Simulation summary

| Crystal | Symmetry | Case | Theory | Remark | Net magnetic moment [μB per atom] | experimental value |
|---|---|---|---|---|---|---|
| tetragonal Ti5Co4Nb | P4/mmm, no. 123 | at 6 GPa | DFT (PBEsol) | doubtful | 0.00 | - |
| Co3Mn | P-6m2 | - | BEEF-vdW | doubtful | 0.85 | Co0.75Mn0.25 (alloy, Fm-3m): saturation moment per atom 0.5 μB (magnetisation) |